Task: estimate the PBEsol result for KCaBr3 in #148.
Answer: enthalpy of formation -2.1 eV atom⁻¹

Q: What does HSE03 give for the Zr4TiIn3 (100) surface in #139 (4.3 Å film)?
A: The electron work function is 3.8 eV.

Task: estimate the PET-OMAD-S (machine-learned potential) result for Rb2PdSSe in #44.
Answer: enthalpy of formation -0.9 eV atom⁻¹

Task: estimate the HSE06 result for the (001) surface of FeTi2O5 in Cmcm (15.0 Å film).
Answer: electron affinity χ 3.0 eV

Q: What does r2SCAN give for the (11-20) surface of Pb2CGe in R3m (4.0 Å film)?
A: The specific surface energy is 0.5 J m-2.

Task: estimate the r2SCAN result for PtS in #225.
Answer: mean atomic volume 16 A^3/atom
When PtS (P42/mmc) is measured, the volume is 18.36 Å³/atom (diffraction).

Q: What does r2SCAN give for Lu3ScH4O4Se4 in #8?
A: The me* is 1.54 m₀.

Q: What does BEEF-vdW give for rock-salt CrN in Fm-3m (remark: not the ground state)?
A: The density of states within about 0.4 eV of the Fermi energy is 0.898 states/eV per atom, the spin polarization ratio near the Fermi energy is 55.55 % and the maximum local spin moment is 2.281 μB.
As measured, it has an ordered moment of 2.4 μB (for Cr, in the orthorhombic phase below the Néel point, by neutron diffraction).

Task: estimate the r²SCAN+D4 result for the Cu2O (100) surface in #63 (5.5 Å film).
Answer: specific surface energy 1.3 J m-2

Task: estimate the HSE06+D3(BJ) result for Ca2SCl2 in R-3m.
Answer: calculated widest gap in the density of states around EF 4.877 eV and calculated E_gap (HOMO-LUMO) 4.877 eV

Task: estimate the HSE06 result for the (001) surface of TaNbC2 in I41/amd (4.4 Å film) (remark: doubtful).
Answer: electron work function 3.1 eV

Q: What does PBEsol give for a neutral Mg vacancy (14-fold site) in Mg3Pd4Al in #139 (32-atom cell)?
A: The density of states within about 0.4 eV of the Fermi energy is 0.375 states/eV per atom.